Computed values

With PBE+U, we obtain for tetragonal SrMg₅EuSi₃ (P4mm) a mean atomic volume of 24 A^3/atom.
With PET-OMAD-S (machine-learned potential), we obtain for rocksalt zinc(II) oxide (Fm3̄m) ((001) in-plane biaxial strain of +3%) a strain energy per atom of 9.498 meV atom⁻¹ and a mean biaxial stress (tension positive) of 4.781 GPa.
With HSE06@PBE, we obtain for orthorhombic ordered Cd₀.₂₅Zn₀.₇₅S₀.₅Te₀.₅ (Cmm2) ((010) in-plane biaxial strain of +1%) a calculated direct band gap of 1.520 eV.
With PBE, we obtain for a sheet of CoCrS2Br2 a maximum spin magnetic moment on a single atom of 2.659 μB.
Calculations on orthorhombic ordered Ga₀.₅Al₀.₅P₀.₅Sb₀.₅ (Pmm2) ((010) in-plane biaxial strain of -1%) with PET-OMat-S+D3(BJ) (machine-learned potential) yield a mean atomic volume of 24 A^3/atom.
Calculations on zinc-blende GaN (F-43m) (-2.4% biaxial strain in the (001) plane) with PBE+D3(BJ)-ATM yield a strain energy per atom of 11.07 meV atom⁻¹ and a mean biaxial stress (tension positive) of -6.578 GPa.
With r²SCAN, we obtain for orthorhombic iron distannide (Fmmm) (uniaxial strain ε = +2% along [001]) a density of states within about 0.4 eV of the Fermi energy of 0.403 states/eV per atom and a maximum spin magnetic moment on a single atom of 2.478 μB. As measured, unstrained FeSn2 (tetragonal, I4/mcm) has an ordered moment of 1.6 μB (for Fe, neutron diffraction).
With PBE, we obtain for rhombohedral lithium hexachloroniobate (R3̄) a calculated direct band gap of 2.249 eV.
Calculations on orthorhombic BNbO₄ (Cmmm) with rev-vdW-DF2 yield a mean atomic volume of 10 A^3/atom. In experiments on BNbO4 (I41/amd), the volume is 8.81 Å³/atom (diffraction).
With PBEsol+U, we obtain for an atomically thin sheet of cupric chloride (uniaxial ΔL/L_0 = -3% along the in-plane direction orthogonal to a shortest lattice vector) (remark: doubtful: it relaxed to a cell whose proportions differ from the given one's by over 8%) an ionisation energy of 7.0 eV.
Calculations on monoclinic K₂VOF₅ (C2/c) with PBE+U yield a lattice parameter along the a axis of 8.557 Å, a b-axis length of 8.849 Å, a unit cell dimension c of 8.307 Å and an angle between the a and c axes of the conventional cell of 90.60 °.
With PBEsol, we obtain for tetragonal ordered Sc₀.₅Ga₀.₅N (P4/mmm) a lowest optical phonon frequency at Γ (imaginary shown as negative) of 104.4 cm-1.
With SevenNet-l3i5 (machine-learned potential), we obtain for tetragonal RhPtAl₂ (P4/mmm) a C11 of 168.0 GPa, a C12 of 206.7 GPa, a C13 of 177.0 GPa, a C33 of 214.2 GPa and a C44 of 54.09 GPa.
With PET-OMat-S (machine-learned potential), we obtain for TlAlPAs (R3m) a ΔH_f of -0.1 eV atom⁻¹.
Calculations on orthorhombic AuCu₂Sn (Pmmn) with PET-OMat-S (machine-learned potential) yield a lowest optical phonon frequency at Γ (imaginary shown as negative) of 39.89 cm-1.
Calculations on C (Fd-3m) (-1% uniaxial strain along [110]) with r²SCAN+D3(BJ) yield a strain energy per atom of 2.152 meV atom⁻¹ and a uniaxial stress (+ tensile, − compressive) of -12.42 GPa.
With PBEsol, we obtain for monoclinic Ga₅AlAs₆ (Cm) (uniaxial strain ε = +0.8% along [001]) an electron effective mass m* of 0.03 m0.
With Stillinger-Weber (force field), we obtain for tetragonal ordered Cd₀.₅Hg₀.₅S (P4̄m2) ((001) in-plane biaxial strain of -1.5%) a lowest optical phonon frequency at Γ (imaginary shown as negative) of 103.0 cm-1.
Calculations on trigonal ScLuO₃ (P3̄m1) with optB88-vdW yield an electron effective mass m* of 1.19 m0.
With PBEsol, we obtain for trigonal ordered PbZnSeTe₀.₅S₀.₅ (P3m1) a ΔH_f of -0.4 eV atom⁻¹.
Calculations on β-YDS (C2/m) with PBEsol yield a mean atomic volume of 13 A^3/atom. Measurements on Y2Si2O7 (C2/m) find a volume of 12.92 Å³/atom (280 K, diffraction).
With PBE, we obtain for rutile hafnium dioxide a total (electronic + ionic) dielectric constant of 28. In experiments on HfO2 (phase not stated), the static permittivity is 25 (bulk value).
With PBE+D3(BJ), we obtain for Li2CdGeO4 (C2/m) a ΔH_f of -1.7 eV atom⁻¹.
With r²SCAN, we obtain for orthorhombic ordered Ge₀.₅Sn₀.₅HfC (Imm2) a calculated E_g of 0.0 eV.